Within DFT (r2SCAN), a random solid solution of Mg0.75Zn1.25PN3 (space group Cmc2_1) is found to have an energy of formation of -0.76 eV/atom.

Within r2SCAN+rVV10, Sr2NiPt (space group R3m) is found to have an energy of formation of -0.45 eV/atom.

A random solid solution of Ta1.5Ti1.5Ge (space group I-4) was studied in DFT (r2SCAN), where its energy of formation equals -0.42 eV/atom.

A random solid solution of CaMg0.25Fe0.75Si2O6 (space group C2/c) was studied in r2SCAN+U, where its energy of formation equals -3.02 eV/atom.

A random alloy of Pb0.733Sc0.267Se (space group Fm-3m) was studied in r2SCAN+rVV10 (remark: The cell didn't keep the structure that is given, since its atoms moved up to 1.1 Å from their sites and it was strained by 9%, so its values are those of a distorted form), where its energy of formation equals -0.95 eV/atom.

A random alloy of CaV0.25Rh0.75O3 (space group Pnma) was studied in r2SCAN+U, where its energy of formation equals -2.24 eV/atom.

RbTaOBr4 (space group C2) was studied in r2SCAN+rVV10, where its energy of formation equals -1.77 eV/atom.

MgZnF4 (space group C2/m) was studied in r2SCAN+rVV10, where its energy of formation equals -3.12 eV/atom.

Within DFT (r2SCAN), a random solid solution of Mg0.5Cd0.5SiAs2 (space group I-42d) is found to have an energy of formation of -0.31 eV/atom.

A random solid solution of Ga0.5In0.5N (space group P6_3mc) was studied in DFT (r2SCAN), where its energy of formation equals -0.33 eV/atom.

BiIn2Se4 (space group P4/nnc) was studied in r2SCAN+rVV10, where its energy of formation equals -0.59 eV/atom.

Tl4ThS4 (space group C2/m) was studied in r2SCAN+rVV10, where its energy of formation equals -1.08 eV/atom.

Within DFT (r2SCAN), Co3InSnS2 (space group R-3m) is found to have an energy of formation of -0.33 eV/atom.

Within DFT (r2SCAN), α-quartz GeO2 (space group P3_121) is found to have an energy of formation of -1.76 eV/atom. As measured, it has a formation enthalpy of -550 kJ/mol, or -1.9 eV/atom (298 K, thermochemical tables).

Within r2SCAN+U, delafossite AgNiO2 (space group R-3m) is found to have an energy of formation of -0.76 eV/atom.

In4As3Se (space group I-42m) was studied in r2SCAN+rVV10, where its energy of formation equals -0.33 eV/atom.

A random solid solution of Bi0.25Y0.75F3 (space group Pnma) was studied in DFT (r2SCAN), where its energy of formation equals -4.01 eV/atom.

Ba4PdP (space group P2/m) was studied in r2SCAN+rVV10, where its energy of formation equals -0.68 eV/atom.

PtNb8S20 (space group C2/m) was studied in r2SCAN+rVV10, where its energy of formation equals -1.10 eV/atom.

A random alloy of Ca0.75Sr0.25SnO3 (space group Pnma) was studied in DFT (r2SCAN), where its energy of formation equals -2.49 eV/atom.

Within r2SCAN+rVV10, CeHCl2 (space group P6_3/mmc) is found to have an energy of formation of -2.08 eV/atom.

A random alloy of Ti0.5V1.5GaC (space group P63/mmc) was studied in DFT (r2SCAN), where its energy of formation equals -0.65 eV/atom.

Within r2SCAN+rVV10, a random solid solution of PtTeSe (space group P-3m1) is found to have an energy of formation of -0.41 eV/atom.

cubic HfV2O7 (space group Pa-3) was studied in DFT (r2SCAN), where its energy of formation equals -2.92 eV/atom.